Calculated properties

ordered GaTe0.5S0.5 [#164] ([1-100] axis strained uniaxially by -1.6%) was studied in r2SCAN+D3(BJ), where its calculated minimum direct energy gap equals 0.172 eV.
Ta3Ga4 [Immm] was studied in DFT-PBEsol, where its cell volume per atom equals 16 A^3/atom.
K7Au5Sb4O16 [P2] was studied in DFT-PBEsol, where its mass per unit volume equals 6.641 g/cc, its average nearest-neighbor distance ⟨dNN⟩ equals 2.148 Å, its lattice constant a equals 7.668 Å, its b equals 7.064 Å, its unit cell dimension c equals 9.246 Å and its angle between the a and c axes of the conventional cell equals 91.94 degrees.
Zr2Nb4FeAs2 [#38] was studied in SevenNet-0 (machine-learned potential), where its lowest optical-branch frequency at the BZ center (negative for an imaginary mode) equals 72.62 1/cm.
Zn6S3SeTe2 [#8] was studied in DFT-PBEsol, where its lattice constant a equals 14.78 Å, its b equals 3.987 Å, its unit cell dimension c equals 9.505 Å, its mass per unit volume equals 5.070 g/cc, its average nearest-neighbor distance ⟨dNN⟩ equals 2.392 Å and its angle between the a and c axes of the conventional cell equals 105.9 degrees.
Within M06-SX, Pd3WSe5 [#146] is found to have a calculated band-gap energy of 0.0 eV.
Within DFT-r2SCAN, LaNiO6Br [#149] (remark: not the ground state; doubtful) is found to have a directional harmonic mean hole mass ⟨1/mh*⟩⁻¹ of 4.038 m₀.
orthorhombic Cu2CdGeS4 ([001] axis strained uniaxially by -1.6%) was studied in sX-LDA, where its calculated minimum direct energy gap equals 1.842 eV. When unstrained Cu2CdGeS4 (Pmn21) is measured, the band gap is 2.04 eV (powder, external quantum efficiency edge).
4H-Ge ([0001] axis strained uniaxially by +1%) was studied in GFN1-xTB (tight binding), where its cell volume per atom equals 24 A^3/atom. Experimentally, unstrained Ge (Fd-3m) has a volume of 22.64 Å³/atom (298 K, diffraction).
Within CHGNet 0.3.0+D3(BJ) (machine-learned potential), C6H6In2F2Se4 [#2] (under an applied pressure of 1 GPa) is found to have a cell volume per atom of 15 A^3/atom.
Within DFT (LDA), MgTaRuIr [F-43m] is found to have a cell volume per atom of 15 A^3/atom.
Within M06-SX, C2Cl6Zn [#14] (under an applied pressure of 2 GPa) is found to have a calculated minimum direct energy gap of 5.084 eV.